Simulation summary

Within PBE+D3(BJ), Al$_2$B$_2$N$_3$P (space group No. 156) is found to have a V/N of 11.3 A^3/atom.
Within PBEsol, CaO$_6$Sc$_2$Zr (space group No. 14) is found to have a V/N of 12.6 A^3/atom.
Within PBE, indium nitride (InN) is found to have a V/N of 16.1 A^3/atom. Measurements on it find a volume of 15.39 Å³/atom (diffraction).
Within CHGNet 0.3.0+D3(BJ) (machine-learned potential), AlGaN$_3$Sc (space group No. 107) is found to have a V/N of 9.7 A^3/atom.